Simulation summary

Sc₂CuGa₃ [P3m1, no. 156] was studied in r2SCAN, where its softest optical mode frequency at q = 0 (negative if unstable) equals 121.8 cm-1. Within HSE06, GaAl₂BN₄ [I4̄, no. 82] (under 8 GPa) is found to have a calculated smallest valence-to-conduction band gap at the same k-point of 4.385 eV. SiO₂ [P6₃22, no. 182] (uniaxial [0001] strain of +2.4%) was studied in B1WC (remark: without LO-TO splitting), where its maximum zone-center phonon frequency (no LO-TO splitting) equals 1219 cm-1. As measured, unstrained SiO2 (P42/mnm) has a highest zone-centre phonon of 966.2 cm⁻¹ (Raman). Al₃NPAs [P3m1, no. 156] (-0.5% biaxial strain parallel to (112̄0)) was studied in r2SCAN, where its volume per atom equals 17.5 Å³ per atom. Within PBEsol, Ag₃NiAl₄ [P4/mmm, no. 123] (remark: without LO-TO splitting) is found to have a maximum zone-center phonon frequency (no LO-TO splitting) of 334 cm-1. GaSbSeTe2 [C2/m] was studied in r2SCAN+D3(BJ) (remark: without LO-TO splitting), where its maximum zone-center phonon frequency (no LO-TO splitting) equals 261 cm-1. NbVPd2 [P4/mmm] (on the lattice of TaNbPd2) was studied in r2SCAN+SOC, where its average DOS within approximately ±0.2 eV of the Fermi level equals 0.974 states/eV per atom and its average Fermi velocity equals 3.736 10⁵ m/s. Sr₃TiAl₂O₉ [P3̄m1, no. 164] (+0.5% biaxial strain parallel to (0001)) was studied in r2SCAN, where its volume per atom equals 11.3 Å³ per atom.